DFT results

Crystal; Space group; Case; Theory; Computed E_gap [eV]; experiment
ScNaCs2F6; Fm-3m; -; hybrid DFT (HSE06); 9.6; -
Nb3Ta3As5P; Cm; -; r²SCANh; 0.0; -
Ga5P2As3; Imm2; (100) surface, 7.9 Å film; DFT-PBEsol; 1.0; bulk GaAs0.6P0.4 (alloy, F-43m): band gap 1.91 eV (300 K)
ordered In0.5Ga0.5Sb; P3m1; -; HSE06+D3(BJ); 0.0; In0.5Ga0.5Sb (alloy, F-43m): band gap 0.34 eV
Rb2O; R-3m; (10-11) surface, 10.9 Å film; DFT-PBE; 0.3; -
zinc telluride(10-10) slab; P6_3mc; t_film = 11.1 Å; DFT-PBEsol; 1.3; bulk ZnTe (cubic, F-43m): band gap 2.26 eV (300 K)
Sn3Y; Pm-3m; -; DFT-PBE; 0.0; -
ordered Hg0.4Zn0.6S0.8Se0.2(11-20) slab; R3m; t_film = 4.0 Å; hybrid DFT (HSE06); 2.9; -
GeSi5; Imm2; -; HSEsol; 1.1; -
ordered Ge0.5Sn0.5O2(010) slab; Cmmm; t_film = 9.8 Å; DFT-PBEsol; 0.9; -
chalcopyrite ZnGeAs2; I-42d; (110) surface, 10.2 Å film; DFT (r2SCAN); 0.6; bulk ZnGeAs2 (chalcopyrite, I-42d): band gap 1.15 eV (at Γ)
VTaO5(010) slab; P2_1/m; t_film = 5.6 Å; DFT-PBE; 2.1; -